Calculated properties

PtNi2CuAl6 (space group P3m1), (11-20) surface, 8.2 Å film by DFT-PBEsol -> electron work function 4.78 eV
stannite-type Cu₂CoSnS₄, Fe-on-Co substitution (Fe_Co), sublattice concentration 1/4 by DFT-r2SCAN -> unit-cell edge length a 5.392 angstrom, cell length c 10.70 angstrom, ⟨d⟩ from the doped site to its 4 NNs 2.303 angstrom, ΔV_atom/V_atom 0.407 %
BaSeS (010) surface (space group Cc, no. 9), film 7.4 angstroms in thickness by SevenNet-0+D3(BJ) (machine-learned potential) -> surface formation energy 0.65 J/m2
sillimanite (Al2SiO5) (space group Pnma) by DFT-r2SCAN -> unit-cell edge length a 7.671 angstrom, cell length b 5.769 angstrom, cell length c 7.498 angstrom; vs experimental value: a = 7.681, b = 5.777, c = 7.488 Å (298 K, diffraction, on the paper's own axes)
Zr₆CN₅ (space group P2/m, no. 10), neutral Zr vacancy (V_Zr) (site 3 of 4), 24-site supercell by DFT-PBEsol -> mean outward relaxation of the nearest neighbours around the defect 0.080 angstrom, maximum host-atom displacement 0.103 angstrom
Ba2ScTaS6 (space group R-3), (11-20) surface, 14.1 Å film by DFT-PBE -> IP 5.91 eV
ThRhAl (space group P-62m) by DFT-PBEsol -> electronic density of states near the Fermi level (within about 0.2 eV) 0.635 states/eV per atom, Voigt–Reuss–Hill shear modulus 45.78 GPa, E_VRH 122.7 GPa, elastic tensor component C11 170.2 GPa, elastic tensor component C12 82.27 GPa, elastic tensor component C13 117.1 GPa
CaBeTiPb₂ (space group P4/nmm, no. 129) by SevenNet-0 (machine-learned potential) -> Voigt–Reuss–Hill shear modulus 12.61 GPa, E_VRH 35.24 GPa, elastic tensor component C11 63.76 GPa, elastic tensor component C12 54.40 GPa, elastic tensor component C13 47.86 GPa, elastic tensor component C33 94.30 GPa